Simulation summary

hcp Ag (P63/mmc), -3% biaxial strain in the (0001) plane
functional: SCC-DFTB (tight binding)
cell volume per atom: 18.8 Å3/atom
experiment: unstrained Ag (P63/mmc): volume = 17.81 Å³/atom (diffraction)